Calculated properties

MACE-MPA-0 (machine-learned potential) run on Nb4W3Mo2 in P-3m1 (remark: without LO-TO splitting) finished: highest zone-center phonon = 237 cm⁻¹
HSE06 run on ilmenite nickel titanium oxide, -1.5% strain along the [0001] axis, no transverse cell relaxation (remark: not the ground state; without LO-TO splitting) finished: highest zone-center phonon = 732 cm⁻¹; vs experimental value: unstrained NiTiO3 (R-3): highest zone-centre phonon 705 cm⁻¹ (powder, Raman spectroscopy)
PET-OMat-S (machine-learned potential) run on Sr2AgP in R-3m (remark: without LO-TO splitting) finished: highest zone-center phonon = 205 cm⁻¹
HSE06 run on rhombohedral ZnS (zinc(II) sulfide) in R3m, +4.5% (0001) biaxial strain (remark: without LO-TO splitting) finished: highest zone-center phonon = 328 cm⁻¹; vs experimental value: unstrained ZnS (F-43m): highest zone-centre phonon 277.5 cm⁻¹ (16 K, Raman scattering)
HISS run on rhombohedral magnesium bismuth oxide MgBiO3 in R-3, +2% (10-10) biaxial strain (remark: without LO-TO splitting) finished: highest zone-center phonon = 642 cm⁻¹
HSE06+D3(BJ) run on gamma-selenium(IV) oxide in Pmc2_1 (remark: without LO-TO splitting) finished: highest zone-center phonon = 969 cm⁻¹
r2SCAN run on trigonal cesium potassium sodium antimonide CsKNaSb in P-3m1 (remark: without LO-TO splitting) finished: highest zone-center phonon = 144 cm⁻¹
SevenNet-l3i5+D3(BJ) (machine-learned potential) run on Sr2HfTe4 in Pbam (remark: without LO-TO splitting) finished: highest zone-center phonon = 151 cm⁻¹
GFN1-xTB (tight binding) run on tetragonal lead telluride PbTe2 in I4/mcm, [110], [001] shear strain component = +4.5% (remark: without LO-TO splitting) finished: highest zone-center phonon = 225 cm⁻¹
PBEsol run on cubic Y-Zn-In compound Y2ZnIn in Fm-3m, +1.5% (110) biaxial strain (remark: without LO-TO splitting) finished: highest zone-center phonon = 155 cm⁻¹
PET-OMAD-S (machine-learned potential) run on orthorhombic Pd-Au compound Pd4Au in Immm (remark: without LO-TO splitting) finished: highest zone-center phonon = 208 cm⁻¹
PBEsol run on HfZrCN in Pmm2 (remark: without LO-TO splitting) finished: highest zone-center phonon = 663 cm⁻¹